crystal	symmetry	theory	result	experiment
orthorhombic Ca2Ge	-	r²SCAN	unit-cell parameter a 7.648 angstrom; unit-cell parameter b 4.831 angstrom; unit-cell parameter c 9.004 angstrom	a = 7.734, b = 4.834, c = 9.069 Å (diffraction, on the paper's own axes)
cubic Laves phase HoRh2	-	r²SCAN+D3	cell volume per atom 17 Å³ per atom	volume = 17.06 Å³/atom (diffraction)
CeRhAs	Pnma	vdW-DF-cx	unit-cell parameter a 7.324 angstrom; unit-cell parameter b 4.341 angstrom; unit-cell parameter c 7.301 angstrom	a = 7.535, b = 4.308, c = 7.365 Å (diffraction, on the paper's own axes)
Bi2O2Se	I4/mmm	HSE06	high-frequency dielectric constant ε∞ 10.4	electronic permittivity = 13.3 (single crystal, in the basal plane, infrared reflectivity fit)